Simulation summary

| compound | symmetry | measured | method | remark | formation energy [eV per atom] |
|---|---|---|---|---|---|
| Al2GaP5Sc2 | Imm2 | - | DFT-PBEsol | - | -0.64 |
| cesium sodium lanthanum chloride (Cs2NaLaCl6) | P4/mmm | Cs2NaLaCl6 (ideal cryolite (elpasolite), cubic, Fm-3m): formation enthalpy -2391 kJ/mol (single crystal, 298 K, solution calorimetry with thermochemical cycle) | DFT (LDA) | doubtful: it includes the strain energy of another functional's geometry | -2.26 |
| As3SbW | R-3c | - | DFT-PBE | doubtful: it includes the strain energy of another functional's geometry | 0.31 |
| N2VW | P3m1 | - | DFT-PBE | - | -0.48 |
| HfO6SnSr2 | I4/m | - | SevenNet-l3i5 (machine-learned potential) | - | -2.82 |
| cesium magnesium trichloride (CsMgCl3) | P63/mmc | - | DFT-PBEsol | - | -2.04 |
| C3Ge3Si4Sn2 | P3m1 | - | DFT-PBEsol | doubtful: it includes the strain energy of another functional's geometry | 0.42 |
| GePd2Si | P21/m | - | DFT-PBE | doubtful: it includes the strain energy of another functional's geometry | -0.46 |
| MoTe4Zr | Pmn21 | - | DFT (LDA) | doubtful: it includes the strain energy of another functional's geometry | -0.48 |
| Pb2Zn3S4Se | R3m | - | DFT-r2SCAN | doubtful: it includes the strain energy of another functional's geometry | -0.69 |
| CsCu2I3 | Cmcm | - | DFT-PBEsol | - | -0.78 |
| FeISb | Pmn21 | - | SevenNet-0 (machine-learned potential) | doubtful: it relaxed to a cell whose proportions differ from the given one's by over 8% | 0.09 |